Task: estimate the r2SCAN result for RbHg(OCN)₃ (Pnma).
Answer: formation energy per atom -0.63 eV per atom

Task: estimate the r2SCAN result for Sc2RuInC (P4/mmm).
Answer: maximum ρλ over the transport axes 14.0 ×10⁻¹⁶ Ω m²

Task: estimate the r2SCAN+rVV10 result for TlMoO2F3 (Imma).
Answer: electron occupation of the 6s subshell per thallium atom 1.9, barycentre of the filled part of the Tl 6s band referenced to the valence band edge Ev -1.64 eV, electron occupation of the 6p subshell per thallium atom 0.4, barycentre of the filled part of the Tl 6p band referenced to the valence band edge Ev -3.32 eV, electron occupation of the 4d subshell per molybdenum atom 3.3 and barycentre of the filled part of the Mo 4d band referenced to the valence band edge Ev -4.21 eV

Q: What does r2SCAN give for MgAu2Zn (P63/mmc)?
A: The maximum ρλ over the transport axes is 12.7 ×10⁻¹⁶ Ω m².

Task: estimate the r2SCAN result for Ti₂RhAu (P4/mmm).
Answer: formation energy per atom -0.58 eV per atom

Task: estimate the r2SCAN result for MnP-type iridium monosilicide (Pnma).
Answer: free-carrier plasma frequency 3.84 eV, r.m.s. Fermi speed 4.98 ×10⁵ m/s, product of electrical resistivity ρ and carrier mean free path λ 17.1 ×10⁻¹⁶ Ω m², min. plasma freq. 1.84 eV, max. plasma freq. 5.67 eV and electrical resistivity times electron mean free path (ρ·λ) for transport along the best axis 8.27 ×10⁻¹⁶ Ω m²

Task: estimate the r2SCAN result for Zr2Rh4Pd2B (I4/mmm).
Answer: B0 220 GPa

Q: What does r2SCAN give for BaMnN₂ (Cmce)?
A: The Bader volume averaged over Ba sites is 24.4 Å^3, the Bader volume averaged over Mn sites is 8.9 Å^3 and the Bader volume averaged over N sites is 15.5 Å^3.

Q: What does r2SCAN give for zinc metaarsenite (P4₂/mbc)?
A: The electron occupation of the 3d subshell per zinc atom is 9.9, the barycentre of the filled part of the Zn 3d band referenced to the valence band edge Ev is -4.49 eV, the electron occupation of the 4s subshell per arsenic atom is 1.4, the barycentre of the filled part of the As 4s band referenced to the valence band edge Ev is -7.21 eV, the electron occupation of the 4p subshell per arsenic atom is 1.7 and the barycentre of the filled part of the As 4p band referenced to the valence band edge Ev is -3.95 eV.

Task: estimate the r2SCAN result for Ti2Zn3Ga3 (Pmmm).
Answer: Zn–Zn nearest-neighbor distance 2.70 angstrom, minimum Ti–Ga interatomic distance 2.71 angstrom and minimum Zn–Ga interatomic distance 2.72 angstrom

Task: estimate the r2SCAN+rVV10 result for MnSbS₂Br (C2/m).
Answer: stiffness coefficient c46 5.5 GPa

Q: What does r2SCAN+rVV10 give for Fr2EuAgBr6 (Fm-3m)?
A: The EFG tensor eigenvalue Vzz for Fr is -0.37 ×10²¹ V/m², the EFG asymmetry (Fr) is 0.00, the EFG tensor eigenvalue Vzz for Ag is -0.30 ×10²¹ V/m², the EFG asymmetry (Ag) is 0.00, the EFG tensor eigenvalue Vzz for Br is 15.7 ×10²¹ V/m² and the EFG asymmetry (Br) is 0.05.

Q: What does r2SCAN+rVV10 give for NiTe₂Se₂ (C2/m)?
A: The maximum ρλ over the transport axes is 37.6 ×10⁻¹⁶ Ω m² and the current spin polarization is 28 %.

Q: What does r2SCAN give for Sm₅Si₃C (P6₃/mcm)?
A: The unscreened Drude ħω_p is 1.73 eV, the lowest principal unscreened plasma frequency is 1.03 eV, the lowest plasmon frequency is 14.25 eV, the total solar absorptance of an opaque surface is 54 %, the VLT (10 nm film) is 30 % and the width of the hyperbolic frequency range is 0.00 eV.

Task: estimate the r2SCAN+rVV10 result for Cs₂MnVSe₄ (Fddd).
Answer: mean net atomic charge of Cs from Bader analysis 0.81 e, mean net atomic charge of Mn from Bader analysis 1.03 e, mean net atomic charge of V from Bader analysis 1.37 e and mean net atomic charge of Se from Bader analysis -1.01 e

Task: estimate the r2SCAN result for CaCuZn (Pmma).
Answer: intensity reflection coefficient at 450 nm 64 %, intensity reflection coefficient at 550 nm 66 %, intensity reflection coefficient at 633 nm 66 % and intensity reflection coefficient at 650 nm 69 %

In the lab, Sr2NiTeO6 (C2/m) shows a band gap of 3.97 eV (powder, diffuse reflectance).
Q: What does HSE06 give for Sr₂NiTeO₆ (P2₁/c)?
A: The computed energy gap is 3.83 eV.

Task: estimate the r2SCAN result for silver hexafluorotitanate (P3̄1m).
Answer: computed change in the smallest direct energy gap per unit volumetric strain 2.59 eV and bulk modulus 63.0 GPa

Task: estimate the r2SCAN result for Ba3Sr2CaO6 (C2/m).
Answer: stiffness coefficient c44 49.6 GPa, stiffness coefficient c55 50.1 GPa, stiffness coefficient c66 44.2 GPa, stiffness coefficient c15 -3.6 GPa, stiffness coefficient c25 3.6 GPa and stiffness coefficient c35 0.0 GPa

Task: estimate the r2SCAN result for Ti₃Pt₇ (C2/m).
Answer: density of states at the Fermi energy including spin-orbit interaction 0.41 per eV per atom and cohesion energy calculated with SO coupling 5.92 eV per atom

Q: What does r2SCAN give for Cr4RuIr (F-43m)?
A: The intensity reflection coefficient at 450 nm is 66 %, the intensity reflection coefficient at 550 nm is 66 %, the intensity reflection coefficient at 633 nm is 67 % and the intensity reflection coefficient at 650 nm is 67 %.

Task: estimate the r2SCAN result for PdInSn (F4̄3m).
Answer: formation energy per atom -0.44 eV per atom

Task: estimate the r2SCAN result for BaCuZnSn₂ (I4̄m2).
Answer: mean imaginary dielectric constant ε₂ due to interband transitions at wavelengths of 800 to 2500 nm 16

Q: What does r2SCAN give for K2Na4Be2O5 (P42/mnm)?
A: The B0 is 60 GPa.